Calculated properties

Cu2O [Pn-3m] by vdW-DF → elastic modulus C11 88.33 GPa, elastic modulus C12 83.11 GPa, elastic modulus C44 -0.42 GPa [experiment: C11 121 GPa, C12 105 GPa (cuprite, simple cubic, quoted earlier experiment), C44 12.1 GPa (pulse-echo)]
TiMgO3 [C2/m] by r2SCAN meta-GGA (remark: without LO-TO splitting) → highest phonon wavenumber at q = 0 (without LO–TO splitting) 849 1/cm [experiment: TiMgO3 (R-3): highest zone-centre phonon 714 cm⁻¹ (powder, 293 K, Raman spectroscopy)]
ZnCd5Te6 [P3m1], +2.25% equibiaxial strain in (11-20), other strain components zero by DFT-LDA → theoretical smallest direct gap 0.436 eV
Al3Cu [P63/mmc] by PET-OMat-S (machine-learned potential) → formation energy per atom 0.01 eV atom⁻¹
NiIrRu2 [P2/m] by DFT-LDA → theoretical band gap 0.00 eV
ordered W0.5Mo0.5O3 [Imma], ε_biax = -1.5% in the (001) plane by r2SCAN meta-GGA → unit-cell parameter a 7.374 angstrom, unit-cell parameter b 7.375 angstrom, c-axis lattice parameter 8.198 angstrom, D_calc 5.598 g/cm3, average nearest-neighbour interatomic distance 1.799 angstrom, minimum distance from W to its nearest neighbors 1.733 angstrom
CoRh2NiAl4 [I4mm] by SevenNet-l3i5 (machine-learned potential) → elastic modulus C44 73.18 GPa, Poisson's ratio ν_H in the Hill approximation 0.366, longitudinal sound velocity v_l (polycrystalline) 5.955 km/s, transverse sound velocity v_t of the polycrystalline aggregate 2.739 km/s, elastic Debye temperature θ_D 392.2 K
HfZnSb2 [R3m] by DFT (PBE) → V/N 32.1 Å^3/atom
In2NP [P3m1] by MACE-MPA-0+D3(BJ) (machine-learned potential) → V/N 20.2 Å^3/atom
Bi3Sb [Pm] by DFT (PBEsol) → lowest Γ-point phonon frequency excluding acoustic modes (imaginary reported as negative) 23.34 1/cm
ordered Ge0.75Si0.25 [P-3m1], ε_biax = +1% in the (11-20) plane by Tersoff (force field) → lowest Γ-point phonon frequency excluding acoustic modes (imaginary reported as negative) 74.10 1/cm
TiSiC2 [P3m1], ε_biax = +2% in the (0001) plane by r2SCAN meta-GGA → V/N 12.0 Å^3/atom
NbScO4 [Cmmm], +2.25% shear, axes [001] and [100] by DFT (PBEsol) → theoretical band gap 1.93 eV [experiment: unstrained NbScO4 (monoclinic wolframite-type, P2/c): band gap 4.8 eV (powder, UV-vis diffuse reflectance)]
In5Th3 [Cmcm] by r2SCAN meta-GGA → theoretical band gap 0.00 eV
ordered AlP0.5Sb0.5 [P3m1], -1% axial strain in the [11-20] direction by DFT (PBEsol) → average strain perpendicular to the loading direction 0.247 %
TaBiBa2O6 [Pmm2] by DFT (PBE) → maximum first-shell bond length around bismuth 2.460 angstrom